VI2Br in #12 / r2SCAN+rVV10 (remark: the magnetic order is undecided) / max. atomic moment: 1.91 Bohr magnetons / Js: 0.18 T / FM stabilisation energy against the most favourable competing order: 0.0 meV per magnetic atom
Ni2Ru in #12 / DFT (r2SCAN) / max. atomic moment: 0.61 Bohr magnetons / Js: 0.43 T / absolute value of the spin polarization at EF: 31 % / FM stabilisation energy against the most favourable competing order: 10 meV per magnetic atom
UFeAl in #38 / DFT (r2SCAN) (remark: the magnetic order is undecided) / max. atomic moment: 2.12 Bohr magnetons / Js: 0.22 T / absolute value of the spin polarization at EF: 43 %
Mn2Co3Ga in Cmmm / DFT (r2SCAN) / max. atomic moment: 3.03 Bohr magnetons / Js: 1.42 T / absolute value of the spin polarization at EF: 23 % / FM stabilisation energy against the most favourable competing order: 43 meV per magnetic atom
MgScCrS4 in #74 / DFT (r2SCAN) / max. atomic moment: 2.79 Bohr magnetons / Js: 0.00 T / FM stabilisation energy against the most favourable competing order: -5 meV per magnetic atom
HoCoC in #131 / DFT (r2SCAN) (remark: 4f moments left out) / max. atomic moment: 1.32 Bohr magnetons / Js: 0.00 T / absolute value of the spin polarization at EF: 0.00 % / FM stabilisation energy against the most favourable competing order: -63 meV per magnetic atom
Ti8Sn in #139 / r2SCAN+rVV10 (remark: the magnetic order is undecided) / max. atomic moment: 0.44 Bohr magnetons / Js: 0.00 T / absolute value of the spin polarization at EF: 0.00 % / FM stabilisation energy against the most favourable competing order: -2 meV per magnetic atom
dhcp Sm in P63/mmc / DFT (r2SCAN) (remark: 4f moments left out; the magnetic order is undecided) / max. atomic moment: 0.16 Bohr magnetons / Js: 0.00 T / absolute value of the spin polarization at EF: 0.00 % / FM stabilisation energy against the most favourable competing order: -3 meV per magnetic atom; vs experiment: Sm (phase not stated): ordered moment = 0.15 μB (for Sm, cubic sites, total moment (4f plus conduction), form factor extrapolated to zero angle, neutron diffraction)
TiRh in #123 / DFT (r2SCAN) (remark: the magnetic order is undecided) / max. atomic moment: 0.28 Bohr magnetons / Js: 0.00 T / absolute value of the spin polarization at EF: 0.00 % / FM stabilisation energy against the most favourable competing order: -2 meV per magnetic atom
Ca4Fe9O17 in #5 / DFT (r2SCAN) (remark: the magnetic order is undecided) / max. atomic moment: 3.83 Bohr magnetons / Js: 0.47 T / absolute value of the spin polarization at EF: 100 % / FM stabilisation energy against the most favourable competing order: -149 meV per magnetic atom
Fe7Al in #123 / DFT (r2SCAN) / max. atomic moment: 2.79 Bohr magnetons / Js: 2.17 T / absolute value of the spin polarization at EF: 37 % / FM stabilisation energy against the most favourable competing order: 94 meV per magnetic atom
V5Cr3 in #123 / DFT (r2SCAN) / max. atomic moment: 1.25 Bohr magnetons / Js: 0.13 T / absolute value of the spin polarization at EF: 40 %
Ce2Mg2Zn15 in R-3m / DFT (r2SCAN) / max. atomic moment: 0.96 Bohr magnetons / Js: 0.00 T / absolute value of the spin polarization at EF: 0.00 % / FM stabilisation energy against the most favourable competing order: -15 meV per magnetic atom
AgMn4O8 in #87 / hybrid DFT (HSE06) (remark: the magnetic order is undecided) / max. atomic moment: 2.88 Bohr magnetons / Js: 1.10 T / FM stabilisation energy against the most favourable competing order: 30 meV per magnetic atom
Ag7Zn(P2O7)4 in #5 / DFT (r2SCAN) (remark: the magnetic order is undecided) / max. atomic moment: 0.46 Bohr magnetons / Js: 0.02 T
Sn24Ge7VTe32 in R3m / r2SCAN+rVV10 (remark: the magnetic order is undecided) / max. atomic moment: 2.67 Bohr magnetons / Js: 0.02 T / FM stabilisation energy against the most favourable competing order: 1 meV per magnetic atom
CoPt5 in Cmmm / DFT (r2SCAN) / max. atomic moment: 2.32 Bohr magnetons / Js: 0.47 T / absolute value of the spin polarization at EF: 4 % / FM stabilisation energy against the most favourable competing order: 14 meV per magnetic atom
VMnFe4Si2 in #123 / DFT (r2SCAN) / max. atomic moment: 2.70 Bohr magnetons / Js: 0.00 T / absolute value of the spin polarization at EF: 0.00 % / FM stabilisation energy against the most favourable competing order: -17 meV per magnetic atom
monoclinic Gd2WO6 / DFT (r2SCAN) (remark: the magnetic order is undecided) / max. atomic moment: 6.85 Bohr magnetons / Js: 0.00 T / FM stabilisation energy against the most favourable competing order: -2 meV per magnetic atom
Gd7LuNi8O16 in P-1 / hybrid DFT (HSE06) / max. atomic moment: 6.88 Bohr magnetons / Js: 0.21 T / FM stabilisation energy against the most favourable competing order: -6 meV per magnetic atom
ZrFe10Si2 in Immm / DFT (r2SCAN) / max. atomic moment: 2.82 Bohr magnetons / Js: 1.69 T / absolute value of the spin polarization at EF: 18 % / FM stabilisation energy against the most favourable competing order: 153 meV per magnetic atom
vanadium monotelluride in #129 / r2SCAN+rVV10 / max. atomic moment: 1.74 Bohr magnetons / Js: 0.00 T / FM stabilisation energy against the most favourable competing order: -114 meV per magnetic atom
M-type gadolinium tantalate / hybrid DFT (HSE06) (remark: the magnetic order is undecided) / max. atomic moment: 6.88 Bohr magnetons / Js: 0.00 T / FM stabilisation energy against the most favourable competing order: -1 meV per magnetic atom; vs experiment: saturation moment per atom = 1.147 μB (powder, saturating magnetisation at 2 K and 9 T)
Ni7SnP2 in #139 / DFT (r2SCAN) / max. atomic moment: 0.05 Bohr magnetons / Js: 0.03 T / absolute value of the spin polarization at EF: 1 %